crystal & space group & theory & ΔEf [eV per atom] & expt. \\
\hline
Sc2 Te3 & Immm, no. 71 & r2SCAN+rVV10 & -1.41 & - \\
Ca3 La2 Se4 Zn5 & R-3m, no. 166 & r²SCAN & -1.44 & - \\
H1 Li1 Rh1 & P4/mmm, no. 123 & r²SCAN & -0.23 & - \\
Zn2PCl & I-42d & r2SCAN+rVV10 & -0.67 & - \\
H4 Pd3 Rh1 & Pm-3m, no. 221 & GGA-PBEsol & -0.10 & - \\
C4 N3 Na1 & P-1, no. 2 & r²SCAN & 0.12 & - \\
F1 K3 O4 Te1 & P-43m, no. 215 & r²SCAN & -1.81 & - \\
C1 F2 Sc1 Y1 & P3m1, no. 156 & r2SCAN+rVV10 & -2.70 & - \\
Ba1 C1 N2 & R-3m, no. 166 & GGA-PBEsol & -0.83 & Ba1 C1 N2 (phase not stated): formation enthalpy = -63.6 kcal/mol (298 K) \\
H1 O6 V1 W1 & P1, no. 1 & r²SCAN & -2.12 & - \\
I1 La1 O1 & P4/nmm, no. 129 & r²SCAN & -3.08 & - \\
Ge1 O1 Rb3 S2 & C2/m, no. 12 & r2SCAN+rVV10 & -1.35 & - \\
Ac1 F3 & Pmmn, no. 59 & r²SCAN & -4.51 & - \\
NaSrBiF6 & Imm2 & r²SCAN & -3.24 & - \\
GaSi2As & I-42d & r²SCAN & 0.00 & - \\
NaLi2CaF5 & P4/mmm & r²SCAN & -3.40 & - \\
F9 Hg6 Ta1 Te4 & P3m1, no. 156 & r²SCAN & -1.65 & - \\
Cd2 Li2 Sn1 & P4/mbm, no. 127 & GGA-PBEsol & -0.21 & - \\
Ni1 Si2 Sr1 & Cmcm, no. 63 & r²SCAN & -0.52 & - \\
Ag1 Bi2 Pb1 Rb4 & Pma2, no. 28 & GGA-PBEsol & -0.27 & - \\
Cl2 Mg1 O4 & P2_1, no. 4 & r2SCAN+rVV10 & -0.74 & - \\
Br1 Cs1 O3 & R3m, no. 160 & HSE06 & -0.57 & formation enthalpy = -376 kJ/mol (298.15 K, National Bureau of Standards evaluation of thermochemical measurements) \\
TlLa2CuSe4 & Cmcm & r2SCAN+rVV10 & -1.58 & - \\
RbNbWO6 & P2 & r²SCAN & -2.59 & - \\
O1 Tl3 Y1 & P4/nmm, no. 129 & r2SCAN+rVV10 & -1.36 & - \\
KSr2SbTe4 & C2/m & r2SCAN+rVV10 & -1.25 & - \\
Hg1 Rb1 S3 Y1 & P2_1/m, no. 11 & r2SCAN+rVV10 & -1.44 & - \\
F6 Li1 Lu1 Zn1 & P312, no. 149 & r²SCAN & -3.50 & - \\
beta-Si3N4 & - & r²SCAN & -1.28 & formation enthalpy = -828 kJ/mol (powder, 298.15 K, fluorine combustion calorimetry) \\
As1 Si1 Ta1 & P4/nmm, no. 129 & rev-vdW-DF2 & -0.51 & - \\
α-LiAlO2 & R-3m & HSE06 & -2.84 & LiAlO2 (P41212): formation enthalpy = -1188 kJ/mol (298.15 K, isoperibol solution calorimetry) \\
B1 F5 Mg1 & C2/c, no. 15 & r2SCAN+rVV10 & -3.42 & - \\